* FeTeS (Pmn21): MACE-MPA-0 (machine-learned potential) (remark: doubtful: it relaxed to a cell whose proportions differ from the given one's by over 8%) cell volume per atom 17.2 Å³ per atom
* PbSi3C4 (P3m1): PET-OMat-S (machine-learned potential) cell volume per atom 12.3 Å³ per atom
* TaBi2SbO8 (Immm, #71): PBE cell volume per atom 14.7 Å³ per atom
* wurtzite CdSe: PBEsol cell volume per atom 28.1 Å³ per atom; vs observed: volume 28.05 Å³/atom (diffraction)
* AlScO3 (R3c, #161): revPBE cell volume per atom 10.3 Å³ per atom; vs observed: AlScO3 (Pnma): volume 9.30 Å³/atom (283 K, diffraction)
* SnWTeSe3 (C2/m, #12): PET-OMAD-S (machine-learned potential) cell volume per atom 27.0 Å³ per atom
* In6SbAs2P3 (P31m, #157): GFN1-xTB (tight binding) cell volume per atom 28.1 Å³ per atom
* cubic ZrO2 (Fm-3m): r2SCAN cell volume per atom 11.0 Å³ per atom; vs observed: volume 11.34 Å³/atom (diffraction)
* GaInPAs (P3m1, #156): PET-MAD-S 1.6+D3(BJ) (machine-learned potential) cell volume per atom 23.9 Å³ per atom
* costibite CoSbS (Pmn21): PET-OMat-S (machine-learned potential) cell volume per atom 17.2 Å³ per atom; vs observed: volume 17.15 Å³/atom (diffraction)
* moncheite (PtTe2): PBE cell volume per atom 26.8 Å³ per atom; vs observed: volume 24.43 Å³/atom (diffraction)
* Ti2CaSrO6 (I-42m, #121): PBE cell volume per atom 11.9 Å³ per atom
* GaIn2YN4 (Cm, #8): r2SCAN+D3(BJ) cell volume per atom 15.0 Å³ per atom
* GaLaMg (P-62m, #189): PET-OMat-S (machine-learned potential) cell volume per atom 25.7 Å³ per atom; vs observed: volume 25.56 Å³/atom (diffraction)
* Ni2LaSiGe (I4mm, #107): SevenNet-0 (machine-learned potential) cell volume per atom 16.9 Å³ per atom
* TiHfSi2 (Pmn21, #31): PET-OMat-S (machine-learned potential) cell volume per atom 16.1 Å³ per atom
* VMo3Te5S3 (Pm): r2SCAN+D3(BJ) cell volume per atom 22.4 Å³ per atom
* PbSn2GeSi4O16 (Cm, #8): r2SCAN cell volume per atom 9.7 Å³ per atom
* HgCd2S3 (Cmc21, #36): r2SCAN cell volume per atom 25.6 Å³ per atom
* TiSn2O6 (C2): rigid-ion Morse (force field) cell volume per atom 12.6 Å³ per atom
* MoWGe2Si2 (Amm2, #38): PET-OMat-S (machine-learned potential) cell volume per atom 14.5 Å³ per atom
* CSi3 (P3m1, #156): MEAM (force field) cell volume per atom 15.1 Å³ per atom
* PtNi (C2/m, #12): PBE cell volume per atom 13.4 Å³ per atom
* AlAgSeTe (Cc, #9): PBE cell volume per atom 28.2 Å³ per atom
* GeSi4C (P3m1, #156): PET-MAD-S 1.6 (machine-learned potential) cell volume per atom 17.4 Å³ per atom
* Mg4La (Fmmm, #69): PBEsol cell volume per atom 26.9 Å³ per atom
* SnK2O3 (Pnma, #62): r2SCAN cell volume per atom 17.5 Å³ per atom; vs observed: volume 17.66 Å³/atom (diffraction)
* SnGe2Si5 (Amm2, #38): PBE cell volume per atom 22.9 Å³ per atom
* YSc2N3 (P-3m1): PBEsol cell volume per atom 12.2 Å³ per atom
* GaYSc3N5 (Cmcm, #63): PBEsol cell volume per atom 11.6 Å³ per atom
* NiIr2RuSi8 (P2/m, #10): PET-OMat-S (machine-learned potential) cell volume per atom 15.0 Å³ per atom
* TiZrSrBaO6 (Pmmm, #47): PBE cell volume per atom 13.7 Å³ per atom